Simulation summary

According to revTPSS, CsCl-type MnHg (Pm-3m) (remark: doubtful: it includes the strain energy of another functional's geometry) has an E_f of 0.18 eV/atom. In experiments on MnHg (Pm-3m), the formation enthalpy is -1 kcal/mol.

At the LAK level, W shows a second-order elastic constant C44 of 149.0 GPa, a Poisson's ratio νH in the Hill approximation of 0.281, a longitudinal wave velocity of the polycrystalline aggregate of 5.258 km/s, an isotropic aggregate VS of 2.903 km/s and a θD from the mean sound velocity of 378.4 K. As measured, it has a C44 of 157 GPa (bcc, single crystal), a Poisson's ratio of 0.28 (bulk), a longitudinal speed of sound of 5.22 km/s (298 K, annealed), a transverse speed of sound of 2.88 km/s and a Debye temperature of 400 K (compiled low-temperature limit).

At the DFT (PBEsol) level, the calcium phosphide Ca3P2 (P-3m1, no. 164) (-1% axial strain in the [11-20] direction) shows a V/N of 25.4 Å^3/atom.

According to r2SCAN+rVV10, the tin tungsten oxide SnWO5 (I4mm, no. 107) has a conduction-band effective mass of 1.32 mₑ.

At the DFT (r2SCAN) level, the magnesium cobalt manganese oxide MgCo2Mn2O8 (Imm2, no. 44) shows a magnetic moment per atom of 0.46 μB per atom.

According to optB88-vdW, TaNb3VN5 (R3m) (at 8 GPa) has a density of states within about 0.2 eV of the Fermi energy of 0.555 states/eV per atom.

According to PET-OMat-S (machine-learned potential), the tungsten molybdenum silicide WMoSi4 (P2, no. 3) has a V/N of 13.6 Å^3/atom.

At the GW (G0W0@PBE) level, the aluminum chloride AlCl3 (C2/m, no. 12) (-1% axial strain in the [010] direction) shows a calculated min. direct gap of 7.951 eV.

According to DFT (PBE), PbSiC2 (I-42d) (on the lattice of SnSiC2) has a K0 of 190 GPa.

At the DFT (PBE) level, Ta2SnCGe2 (I-4m2, no. 119) (remark: doubtful: it includes the strain energy of another functional's geometry) shows an E_f of 0.27 eV/atom.

According to DFT (PBEsol), AuIn2 intermetallic (P-3m1, no. 164) (remark: without LO-TO splitting) has a maximum zone-center phonon frequency (no LO-TO splitting) of 144 cm-1.

At the DFT (r2SCAN) level, TaZrSi2 (R-3m) (+2% biaxial strain in the (0001) plane) (remark: doubtful) shows a ⟨vF⟩ of 5.381 10⁵ m/s.

According to DFT (LDA), AlIn2PAs2 (I-4m2, no. 119) has a second-order elastic constant C13 of 52.64 GPa, a second-order elastic constant C33 of 97.31 GPa, a second-order elastic constant C44 of 45.19 GPa, a Poisson's ratio νH in the Hill approximation of 0.283, a Vickers hardness (empirical model) of 5.210 GPa and a longitudinal wave velocity of the polycrystalline aggregate of 4.835 km/s.

According to GFN1-xTB (tight binding), graphite (C) (P63/mmc, no. 194) ((0001) plane strained biaxially by -0.5%) has a strain energy of 2.034 meV per atom and an average of the two in-plane principal stresses (tension taken as positive) of -7.711 GPa.

According to PET-OMat-S (machine-learned potential), In3GaN4 (Cm) has a lowest Γ-point phonon frequency excluding acoustic modes (imaginary reported as negative) of 88.46 cm-1.

According to DFT (r2SCAN), L12 Pd3Sn (Pm-3m) (remark: without LO-TO splitting) has a maximum zone-center phonon frequency (no LO-TO splitting) of 198 cm-1.

At the GFN1-xTB (tight binding) level, Al3PAs2 (P3m1) (remark: without LO-TO splitting) shows a maximum zone-center phonon frequency (no LO-TO splitting) of 408 cm-1.

According to DFT (PBEsol), FeSi-type OsSi (P213) (remark: without LO-TO splitting) has a maximum zone-center phonon frequency (no LO-TO splitting) of 477 cm-1.

At the hybrid DFT (HSE06) level, the sodium manganese arsenide NaMnAs (P4/nmm, no. 129) ((110) plane strained biaxially by +2.4%) shows a calculated min. direct gap of 1.741 eV and a highest spin moment of any atom of 4.123 μB. When unstrained NaMnAs (P4/nmm) is measured, the ordered moment is 4.01 μB (powder, for Mn, 14 K, neutron diffraction).

At the MACE-MPA-0 (machine-learned potential) level, the vanadium tungsten molybdenum carbide VW2Mo3C6 (P3m1, no. 156) shows a second-order elastic constant C44 of 155.0 GPa, a Poisson's ratio νH in the Hill approximation of 0.301, a longitudinal wave velocity of the polycrystalline aggregate of 7.876 km/s, an isotropic aggregate VS of 4.202 km/s and a θD from the mean sound velocity of 646.1 K.

At the PW91 level, AlH3 (R-3c) (-2.4% biaxial strain in the (0001) plane, other dimensions held) shows a conduction-band effective mass of 0.32 mₑ.

At the TPSS level, hexagonal MgB2 shows a density of states within about 0.2 eV of the Fermi energy of 0.232 states/eV per atom and a ⟨vF⟩ of 8.239 10⁵ m/s.

According to PBE0@PBE, Cd2HgZnS4 (P3m1) has a calculated band-gap energy of 2.31 eV.

At the GW (G0W0@PBE) level, InHF2 (P4/mmm) shows a calculated band-gap energy of 3.17 eV.